Computed values

zinc-blende CuBr, structure relaxed at the r²SCAN level | PBE0 | computed energy gap 2.9 eV [lab value: band gap 2.94 eV (298 K)]
B20 FeGe | B3LYP (remark: in its own antiferromagnetic order) | magnetization M 0.0 μB/atom [lab value: saturation moment per atom 0.5 μB (B20, bulk, field-saturated helimagnet)]
pyrophanite (MnTiO$_3$) in R$\bar{3}$ | r2SCANh | heat of formation -2.9 eV per atom [lab value: formation enthalpy -1355.6 kJ/mol (298 K)]
AlB2-type ScB$_2$ | HSE06+D3 | heat of formation -1.0 eV per atom [lab value: formation enthalpy -307 kJ/mol (AlB2 type, solution calorimetry)]
LuCo$_3$B$_2$ in P6/mmm | DFT-LDA | spin moment per Co atom 0.00 μ_B
Na$_2$W$_2$O$_7$ in Cmce | PBE+D3 (remark: D3 may have made this false) | V/N 15 Å³ per atom [lab value: volume 14.36 Å³/atom (diffraction)]
sphalerite-type CdSe | PBE+D3 | C$_{33}$ 60.2 GPa | C$_{44}$ 20.7 GPa | C$_{66}$ 20.7 GPa
YCl$_3$ in C2/m | DFT-LDA | V/N 28 Å³ per atom [lab value: volume 31.05 Å³/atom (diffraction)]
AuSe in C2/m | revTPSS | heat of formation 0.0 eV per atom [lab value: formation enthalpy -9.008 kJ/mol, or -0.04668 eV/atom]
CsTa3O6(SeO3)2 in P-3m1, No. 164 | r2SCAN+D3 | V/N 15 Å³ per atom [lab value: volume 15.47 Å³/atom (293 K, diffraction)]
orthorhombic Sb$_2$Se$_3$ | HSEsol | computed direct gap E$_g$^dir 1.40 eV [lab value: smallest direct gap 1.17 eV (orthorhombic, 298 K)]
V$_2$CAs MAX phase | AM05 | spin moment per V atom 0.00 μ_B
kyawthuite (BiSbO$_4$) | revPBE | computed direct gap E$_g$^dir 2.18 eV
T′-Nd$_2$CuO$_4$ | PBE0 (remark: the highest of several in any direction) | ω$_{LO}$(q → 0) 616 cm^-1
chalcocyanite (CuSO$_4$) | vdW-DF3-opt2 | heat of formation -1.1 eV per atom [lab value: formation enthalpy -769.9 kJ/mol (orthorhombic, 298 K)]
Ba$_2$B$_{10}$O$_{17}$ in P$\bar{1}$ | DFT (PBE) (remark: it relaxed far from the starting structure) | heat of formation -2.6 eV per atom
diaspore (AlO(OH)) | PBE0 | C$_{33}$ 257 GPa | C$_{44}$ 99.1 GPa | C$_{66}$ 130 GPa
α-ZnMoO$_4$ | HSE06 hybrid DFT | computed energy gap 5.3 eV [lab value: optical gap 3.96 eV (roughly, as the cut-off of a 2 mm thickness, at an unstated temperature, by optical transmission, on a single crystal)]
cubic SrTiO$_3$ in Pm$\bar{3}$m | BLYP (remark: of the electrons alone, at long wavelengths) | refractive index n 2.50 | optical anisotropy Δn 0.000 [lab value: refractive index 2.41 (cubic, mean index); SrTiO3 (phase not stated): size of the birefringence 0.0024 (single crystal, fully 18O-substituted, approximate low-temperature maximum, under 1.40 kV/cm along [110], rotating analyzer)]
Co$_2$MnSn in Fm$\bar{3}$m | BLYP | lattice constant a 6.083 Å [lab value: a = 6 Å (L21, 298 K)]
AlB2-type MgB$_2$ | r2SCAN meta-GGA | bulk elastic modulus 153 GPa [lab value: bulk modulus 151 GPa]
monticellite (CaMgSiO$_4$) in Pnma | r2SCAN+D4 | computed energy gap 5.5 eV
SbSBr in Pnma | r2SCAN0 | lattice constant a 8.498 Å | b 3.956 Å | c-axis lattice parameter 10.031 Å [lab value: a = 8.26, b = 3.97, c = 9.79 Å (diffraction, on the paper's own axes)]
jalpaite (Ag$_3$CuS$_2$) | vdW-DF-cx | V/N 17 Å³ per atom [lab value: volume 18.41 Å³/atom (diffraction)]